Computed values

Task: estimate the HSE06 hybrid DFT result for NaBiF4 [I41/amd] (remark: without LO-TO splitting).
Answer: maximum zone-center phonon frequency (no LO-TO splitting) 440 cm-1

In the lab, unstrained GeO4Zn2 (R-3) shows a highest zone-centre phonon of 802 cm⁻¹ (micro-Raman).
Q: What does MACE-MPA-0 (machine-learned potential) give for GeO₄Zn₂ [Cmmm] (in the unit cell of Zn₂SnO₄) (remark: without LO-TO splitting)?
A: The maximum zone-center phonon frequency (no LO-TO splitting) is 594 cm-1.

Q: What does GGA-PBEsol give for CsGaHSb [P3m1] (remark: without LO-TO splitting)?
A: The maximum zone-center phonon frequency (no LO-TO splitting) is 1584 cm-1.

In experiments on TeO2 (P43212), the highest zone-centre phonon is 786 cm⁻¹ (single crystal, 85 K, Raman scattering).
Task: estimate the PET-OMat-S+D3(BJ) (machine-learned potential) result for TeO2 [C2/c] (remark: without LO-TO splitting).
Answer: maximum zone-center phonon frequency (no LO-TO splitting) 657 cm-1